beta-Ge₃N₄ in P6₃/m by PBE+D3 -> theoretical least direct gap 2.01 eV
CsTa3O6(SeO3)2 in P-3m1 by HSE06 -> energy of formation -2.19 eV/atom
Cs₂PdSe₈ in I4₁/acd by SCAN -> energy of formation -0.59 eV/atom
Zn₃P₂S₈ in P4̄n2 by r²SCAN -> cohesive energy 3.26 eV per atom
nichromite (NiCr₂O₄) by vdW-DF3-opt2 -> energy of formation -1.76 eV/atom; vs experiment: formation enthalpy -1375.7 kJ/mol (cubic, 298 K)
TlBiTe₂ in R3̄m by r²SCAN+D3 -> energy of formation -0.35 eV/atom
Sr(N₃)₂ in Fddd by PBE0 -> lattice constant a 6.119 Å, lattice constant b 11.576 Å, lattice constant c 12.017 Å; vs experiment: a = 6.12, b = 11.546, c = 11.826 Å (single crystal, single-crystal X-ray diffraction, on the paper's own axes)
kieserite-type FeSO₄·H₂O by vdW-DF3-opt2 -> spin moment of Fe 3.32 μB
MoI2 in Cmce by vdW-DF-cx -> net moment 0.00 μB/atom
demicheleite-(I) (BiSI), based on the r²SCAN-rVV10 crystal structure by r²SCAN0 -> theoretical least direct gap 3.35 eV; vs experiment: smallest direct gap 1.63 eV (room-temperature photoluminescence peak)
FeSiO3 in Pbca by PBE+D3 (remark: D3 may have made this false; it relaxed far from the starting structure; in its own antiferromagnetic order) -> net moment 0.00 μB/atom
Pb₅S₂I₆ in C2/m, based on the r²SCAN-rVV10 crystal structure by LC-ωPBE -> theoretical band gap 6.76 eV; vs experiment: optical gap 2.0 eV (approximate value, reflection spectra)
Ba3Er2P4S16 in Pbcn, on the r2SCAN structure by r²SCANh (remark: 4f levels left out) -> theoretical band gap 3.38 eV
K₂Mn(SO₄)₂·2H₂O in P1̄ by BLYP -> volume 13.0 Å³/atom; vs experiment: volume 11.94 Å³/atom (diffraction)
orthorhombic Co₂Si by vdW-DF2 -> spin moment of Co 0.60 μB
L21-Ni₂TiAl by rVV10 -> volume 12.9 Å³/atom